DFT results

Q: What does HSE give for Ir4PtCu (space group Amm2)?
A: The calculated band gap is 0.00 eV.

Q: What does HSE give for BiInSe3 (space group Pnma)?
A: The calculated band gap is 1.90 eV.
When BiInSe3 (alloy, R-3m) is measured, the band gap is 0.85 eV (film, optical).

Q: What does HSE give for TiNb2Mo6 (space group P-1)?
A: The calculated band gap is 0.00 eV.

Task: estimate the PBEsol+DMFT result for the (101) surface of MnFe2F8 (space group I-42m) (8.7 Å film) (remark: not the ground state).
Answer: calculated band gap 6.23 eV

Q: What does HSE give for SnSi2Ge3 (space group C2221)?
A: The calculated band gap is 0.96 eV.

Task: estimate the TASK result for tungsten diarsenide (WAs2) (space group C2/m).
Answer: calculated band gap 0.00 eV

Q: What does HSE give for Ca2CdSb2 (space group Pnma)?
A: The calculated band gap is 0.90 eV.

Q: What does r2SCAN+SOC give for the (110) surface of InAu2Sb (space group P4/mmm) (11.2 Å film)?
A: The calculated band gap is 0.00 eV.

Q: What does HSE give for Pb5CdS6 (space group C2/m)?
A: The calculated band gap is 1.34 eV.

Task: estimate the HSE result for the (001) surface of MnAl2Ge (space group Cmcm) (7.9 Å film).
Answer: calculated band gap 0.00 eV

Q: What does vdW-DF2 give for the (110) surface of CuBi3O6 (space group P2/m) (6.3 Å film)?
A: The calculated band gap is 0.75 eV.

Q: What does HISS give for the (0001) surface of TaNi3 (space group R-3m) (12.8 Å film)?
A: The calculated band gap is 0.00 eV.

Q: What does HISS+SOC give for the (100) surface of Ba4PBiO (space group I4mm) (10.2 Å film)?
A: The calculated band gap is 0.49 eV.

Q: What does HSE give for LiSnBr3 (space group P2_1/m)?
A: The calculated band gap is 3.33 eV.

Q: What does GGA-PBEsol give for the (001) surface of AgSnMnTe3 (space group P2_1/m) (9.3 Å film)?
A: The calculated band gap is 0.00 eV.

Q: What does HSE give for the (11-20) surface of Ti2InN (space group R-3m) (4.6 Å film)?
A: The calculated band gap is 0.00 eV.
Experiment gives bulk Ti2InN (Cr2AlC type, P63/mmc) a band gap of 0 eV (a metal, no gap).

Task: estimate the HSE12 result for the (11-20) surface of NaF3 (space group R-3m) (7.4 Å film).
Answer: calculated band gap 4.83 eV

Q: What does GGA-PBEsol give for BaSrInGaO5 (space group Cm)?
A: The calculated band gap is 1.58 eV.

Q: What does HSE give for the (100) surface of AuAsO3 (space group C2/m) (9.7 Å film)?
A: The calculated band gap is 0.89 eV.

Task: estimate the HSE12s result for Fe3AlSi2 (space group P4/mmm).
Answer: calculated band gap 0.00 eV

Task: estimate the LDA result for a 2D sheet of tin sesquisulfide (Sn2S3) (space group P2_1/m) (1 layer).
Answer: calculated band gap 0.94 eV
As measured, bulk Sn2S3 (Pnma) has a band gap of 1.1 eV (single crystal, 300 K, indirect, XPS and IPES).

Task: estimate the r2SCAN+SOC result for the (0001) surface of Au6Zn8Ga (space group R-3) (10.7 Å film).
Answer: calculated band gap 0.00 eV

Q: What does HSE give for Ti2PdSiGe (space group Pmc21)?
A: The calculated band gap is 0.00 eV.

Q: What does LDA give for Zr4P3O (space group Cmmm)?
A: The calculated band gap is 0.00 eV.